Calculated properties

CrCsN₂(331) slab in Fd3̄m by r2SCAN → surface energy σ 0.67 J/m^2
rock-salt YN in Fm-3m by r2SCAN → volume 14.7 Å³/atom [expt.: volume = 14.65 Å³/atom (diffraction)]
Ga₂SeSi in I4̄2d by HSE06 → calculated Eg 1.75 eV
Tb₄Te₃Tl in P2/c by r2SCAN+rVV10 → formation enthalpy -1.36 eV atom⁻¹
SbSiTe₃ in R3̄ by r2SCAN+D4 → volume 32.8 Å³/atom
C15 HfW₂(311) slab by r2SCAN → work function φ 4.03 eV
Au₃Ba₆In in P2₁/m by r2SCAN → magnetic moment per atom 0.00 μB per atom
AlCNSi(201) slab in Pmm2 by r2SCAN+rVV10 (remark: may be polar) → surface energy σ 3.00 J/m^2